When Ca2Fe3Ge2 (space group Pmma) is calculated with GGA-PBE, the lattice parameter a is 8.941 Å, the lattice constant b is 4.011 Å and the c is 7.371 Å.
We ran PBE+U on Fe3NiP4O16 (space group Pm) and found that its lattice parameter a is 4.868 Å, its lattice constant b is 5.866 Å, its c is 9.948 Å and its angle β between the conventional lattice vectors a and c is 90.20 deg.
We ran GGA-PBE on tetragonal ordered CdS0.5Se0.5 (space group #115) and found that its theoretical E_g is 0.81 eV.
When cubic aluminium fluoride (+0.75% (111) biaxial strain) is calculated with GW (G0W0@PBEsol), the theoretical E_g is 12.45 eV. Measurements on unstrained AlF3 (R-3c) find a band gap of 11.0 eV (approximate value).
We ran WC on cubic tricobalt tetroxide and found that its net magnetization is 0.00 μ_B/atom.
We ran r2SCAN meta-GGA on trigonal TiNb2CN2 (space group #156) (constrained to the HfNb2CN2 lattice) and found that its D(E) averaged from about 0.2 eV below to about 0.2 eV above E_F is 0.477 states/eV per atom.
We ran PET-OMat-S (machine-learned potential) on TlAlPAs (space group Pmm2) and found that its lowest zone-centre optic mode frequency (negative when imaginary) is 58.57 cm^-1.
When pyrochlore Bi2Os2O7 (+1.5% (001) biaxial strain) is calculated with GGA-PBEsol, the strain energy per atom is 5.020 meV/atom and the average in-plane stress (tensile positive) is 4.486 GPa.
When trigonal ordered In0.5Ga0.5N (space group #156) is calculated with DFT-LDA, the volume is 13.2 Å3/atom.
We ran GGA-PBE on tetragonal Zr4FeP (space group #124) and found that its volume is 18.7 Å3/atom.
We ran GGA-PBEsol on orthorhombic yttrium orthoaluminate (YAlO3) (space group #74) and found that its longest Al–neighbour distance in the first coordination sphere is 1.914 Å.
When ZnO (space group P42/mnm) (+1% biaxial strain in the (001) plane, other dimensions held) is calculated with PW91, the theoretical lowest direct bandgap is 0.938 eV. As measured, unstrained ZnO (P63mc) has a band gap of 3.2 eV (bulk).
We ran r2SCAN meta-GGA on an isolated sheet of In5GaSe6 (remark: doubtful) and found that its E_vac − E_CBM is 4.25 eV.
We ran r2SCAN+D3(BJ) on GeSi4C5 (space group I-4m2) (-1.2% uniaxial strain along [110]) and found that its theoretical lowest direct bandgap is 1.901 eV.
When monoclinic ordered Sn0.5Ge0.5 (space group #12) is calculated with DFT-LDA, the D(E) averaged from about 0.2 eV below to about 0.2 eV above E_F is 0.433 states/eV per atom.
We ran GGA-PBE on Na5FBr4 (space group I4/mmm) and found that its theoretical E_g is 3.50 eV.
We ran GGA-PBEsol on TeO3 (space group R-3c) (-1.5% biaxial strain in the (0001) plane) and found that its volume is 11.4 Å3/atom. Measurements on unstrained TeO3 (R-3c) find a volume of 11.35 Å³/atom (diffraction).
When trigonal V2SSe2 (space group #164) is calculated with DFT-LDA, the D(E) averaged from about 0.2 eV below to about 0.2 eV above E_F is 0.842 states/eV per atom, the near-E_F spin polarization is 54.39 % and the largest on-site spin moment is 1.705 Bohr magnetons.
We ran GGA-PBEsol on monoclinic MnZnSSe (space group #8) and found that its largest on-site spin moment is 4.130 Bohr magnetons.
When orthorhombic Si2GeO6 (space group #21) is calculated with WC, the theoretical lowest direct bandgap is 4.401 eV.
When NaLaRu2O6 (space group Amm2) (+1% biaxial strain in the (001) plane) is calculated with GGA-PBEsol, the net magnetization is 0.10 μ_B/atom.
When monoclinic ordered SrGa1.5Al2.5 (space group #3) (under 1 GPa) is calculated with GGA-PBEsol, the lattice parameter a is 6.174 Å, the lattice constant b is 6.192 Å, the c is 6.276 Å, the volumetric mass density is 4.104 g/cm^3, the avg. NN distance r_NN is 2.728 Å and the shortest bond length from Sr to its first coordination sphere is 3.291 Å.
We ran PBE0@PBE on cubic NaLiSe (space group #216) (-1.5% (001) biaxial strain) and found that its theoretical E_g is 4.10 eV.
We ran DFT-LDA on rhombohedral ordered ZnSe0.5Te0.5 (space group #166) and found that its volume is 19.7 Å3/atom.
We ran MACE-MPA-0 (machine-learned potential) on trigonal Pb6S5Te (space group #156) and found that its E_f is -0.42 eV/atom.
We ran GGA-PBEsol on HfO2 (space group P42/nmc) (+1% uniaxial strain along [001]) and found that its average lateral strain is -0.108 %.
When orthorhombic ordered In0.75Ga0.25Sb0.75As0.25 (space group #38) is calculated with PET-OMAD-S (machine-learned potential), the E_f is -0.08 eV/atom.
We ran vdW-DF2 on trigonal NaAgBr2 (space group #156) (constrained to the NaAgCl2 lattice) and found that its hole effective mass (harmonic mean over directions) is 1.097 m_0.
We ran PBE+D3(BJ)+SOC on trigonal ordered SnS0.5Se1.5 (space group #156) (constrained to the W2SSe3 lattice) and found that its theoretical E_g is 0.00 eV.
When tetragonal TiYAl2O6 (space group #121) is calculated with GGA-PBE, the net magnetization is 0.10 μ_B/atom.
We ran HSE06@PBE on monoclinic NaAgIn2S4 (space group #12) (under 1 GPa) and found that its theoretical E_g is 2.01 eV.
We ran GGA-PBEsol on alpha-calcium digermanide and found that its volumetric mass density is 4.464 g/cm^3, its avg. NN distance r_NN is 2.679 Å, its lattice parameter a is 3.987 Å, its c is 10.01 Å and its minimum nearest-neighbour distance for Ca is 2.960 Å.